Computed values

1. BaSr3Ni (space group Pmn2_1): r²SCAN+rVV10 electric field gradient (EFG) Vzz at barium nuclei -2.79 ×10²¹ V/m², EFG asymmetry parameter η at the Ba site 0.25, Ba quadrupolar coupling constant CQ (absolute value) 15.9 MHz, highest NQR transition frequency for Ba 8.03 MHz, electric field gradient (EFG) Vzz at nickel nuclei 2.45 ×10²¹ V/m², EFG asymmetry parameter η at the Ni site 0.09
2. Mg8IrGa2 (space group C2/m), 193Ir Mössbauer spectrum: r2SCAN ΔEQ(Ir) -1.72 mm/s, electric field gradient (EFG) Vzz at iridium nuclei -11.1 ×10²¹ V/m², EFG asymmetry parameter η at the Ir site 0.17
3. SrIrCl6 (space group C2/m): r²SCAN+rVV10 magnitude of the spin contribution to the iridium magnetic moment in the presence of SOC 0.25 μ_B, net spin magnetic moment including spin–orbit interaction 0.53 μB per formula unit
4. MgScO(BO3) (space group Pnma), electrons: HSE06+SOC maximum PF/τ at room temperature 9.4 ×10¹⁰ W/(m K² s), maximum PF/τ at 600 K 15 ×10¹⁰ W/(m K² s), maximum PF/τ at 900 K 16 ×10¹⁰ W/(m K² s)
5. Co3RuS8 (space group R-3): r²SCAN+SOC ruthenium orbital moment m_orb for S ∥ a 0.007 μ_B
6. Mg2AuAlSe4 (space group I-42m), holes: HSE06+SOC Seebeck coefficient at 900 K and a carrier concentration of 1e+18 cm⁻³ 830 μV K⁻¹, Seebeck coefficient at 900 K and a carrier concentration of 1e+19 cm⁻³ 632 μV K⁻¹, Seebeck coefficient at 900 K and a carrier concentration of 1e+20 cm⁻³ 433 μV K⁻¹, Seebeck coefficient at 900 K and a carrier concentration of 1e+21 cm⁻³ 236 μV K⁻¹
7. LaIr4Zn8 (space group I4/mmm): r2SCAN Ir quadrupolar coupling constant CQ (absolute value) 578 MHz, highest NQR transition frequency for Ir 292 MHz
8. Ni5IrZn6 (space group Cmmm), 193Ir Mössbauer effect: r2SCAN ΔEQ(Ir) 0.22 mm/s, electric field gradient (EFG) Vzz at iridium nuclei 1.37 ×10²¹ V/m², EFG asymmetry parameter η at the Ir site 0.52
9. Bi2MnTeO8 (space group C2/m): r²SCAN+U magnetization M 0.00 μB/atom
10. SrAuIn6 (space group P4/mmm): r2SCAN electric field gradient (EFG) Vzz at gold nuclei 4.13 ×10²¹ V/m², EFG asymmetry parameter η at the Au site 0.00
11. CaTiIr2 (space group P4/mmm), 193Ir Mössbauer spectrum: r2SCAN ΔEQ(Ir) 2.11 mm/s, electric field gradient (EFG) Vzz at iridium nuclei 13.7 ×10²¹ V/m², EFG asymmetry parameter η at the Ir site 0.00
12. LaCuTeS (space group P2_1/c): GW (G₀W₀@r²SCAN) calculated band-gap energy 1.22 eV
13. Ti3AuAl2 (space group Cmmm), 197Au Mössbauer spectrum: r2SCAN ΔEQ(Au) -2.99 mm/s, electric field gradient (EFG) Vzz at gold nuclei -28.1 ×10²¹ V/m², EFG asymmetry parameter η at the Au site 0.08
14. ordered Zr0.25Ti0.75Fe (space group P4/mmm): r2SCAN Curie transition temperature 1140 K, mean-field critical temperature 1380 K, θCW 1380 K, width of the magnon spectrum 612 meV
15. Hf3Mo2Au (space group P4/mmm): r2SCAN Au quadrupolar coupling constant CQ (absolute value) 376 MHz, highest NQR transition frequency for Au 188 MHz
16. bowieite (Rh2S3): GW (G₀W₀@r²SCAN) calculated min. direct gap 0.77 eV, calculated band-gap energy (incl. SOC) 0.76 eV, calculated minimum vertical band gap in the presence of SOC 0.76 eV; vs observed: band gap 0.8 eV (orthorhombic, thermal gap), band gap 0.8 eV (300 K, thermal activation)
17. Y7Ni2Se2 (space group Imm2): r2SCAN electric field gradient (EFG) Vzz at nickel nuclei 5.08 ×10²¹ V/m², EFG asymmetry parameter η at the Ni site 0.36, Ni quadrupolar coupling constant CQ (absolute value) 19.9 MHz, highest NQR transition frequency for Ni 10.2 MHz
18. a-As7Sb9Se84: r2SCAN static dielectric constant ε0 10.547
19. GaSb/In0.0625Al0.9375As0.0625P0.1875Sb0.75 on a (001) GaSb substrate: HSE06+SOC (remark: the electron barrier from the first layer into the second and hole barrier from the first layer into the second missed their lab checks) conduction band offset Ec(In0.0625Al0.9375As0.0625P0.1875Sb0.75) − Ec(GaSb) 0.240 eV
20. Cs6NbF12 (space group R-3): r2SCAN spin stiffness D 248 meV Å², exchange stiffness constant 0.18 pJ/m
21. Ni14IrZn (space group Amm2), 193Ir Mössbauer effect: r2SCAN ΔEQ(Ir) 0.45 mm/s, electric field gradient (EFG) Vzz at iridium nuclei 2.52 ×10²¹ V/m², EFG asymmetry parameter η at the Ir site 1
22. Sc2Zr8O19 (space group P-4m2), hole transport: HSE06+SOC (remark: The holes are so heavy that they may hop rather than move in bands, which the calculation assumes) Seebeck coefficient at room temperature and a carrier concentration of 1e+18 cm⁻³ 669 μV K⁻¹, Seebeck coefficient at room temperature and a carrier concentration of 1e+19 cm⁻³ 471 μV K⁻¹, Seebeck coefficient at room temperature and a carrier concentration of 1e+20 cm⁻³ 274 μV K⁻¹, Seebeck coefficient at room temperature and a carrier concentration of 1e+21 cm⁻³ 97 μV K⁻¹
23. CaAu2Al2 (space group I4/mmm), 197Au Mössbauer effect: r2SCAN ΔEQ(Au) -0.61 mm/s, electric field gradient (EFG) Vzz at gold nuclei -5.77 ×10²¹ V/m², EFG asymmetry parameter η at the Au site 0.00
24. YScAgAu (space group P4mm): r2SCAN electric field gradient (EFG) Vzz at gold nuclei -10.4 ×10²¹ V/m², EFG asymmetry parameter η at the Au site 0.00, Au quadrupolar coupling constant CQ (absolute value) 137 MHz, highest NQR transition frequency for Au 68.6 MHz